| Crystal | Symmetry | expt. | Functional | Remark | Formation energy [eV per atom] |
|---|---|---|---|---|---|
| monoclinic ordered Sr0.5Ca0.5Mg2O3 | C2, No. 5 | - | r²SCAN | - | -2.89 |
| AlB2-type tantalum diboride | - | formation enthalpy = -194.7 kJ/mol (298 K, calorimetry) | PBEsol | - | -0.71 |
| Sc3As2Se | C2/c | - | TM | doubtful: it includes the strain energy of another functional's geometry | -1.57 |
| hexagonal Y3NiSn5 | P-62m, No. 189 | - | LDA | doubtful: it includes the strain energy of another functional's geometry | -0.62 |
| orthorhombic ZrClBr2 | Cmcm, No. 63 | - | vdW-DF2 | - | -1.89 |
| Mg2MnSe3 | Imm2 | - | optPBE-vdW | not the ground state; doubtful: it includes the strain energy of another functional's geometry | -1.02 |
| tetragonal zinc telluride (ZnTe) | P42/mnm, No. 136 | ZnTe (F-43m): formation enthalpy = -117.6 kJ/mol | r²SCAN+SOC | doubtful: it includes the strain energy of another functional's geometry | -0.50 |
| tetragonal TiNi4P2 | P42/mnm, No. 136 | - | r²SCAN+rVV10 | - | -0.74 |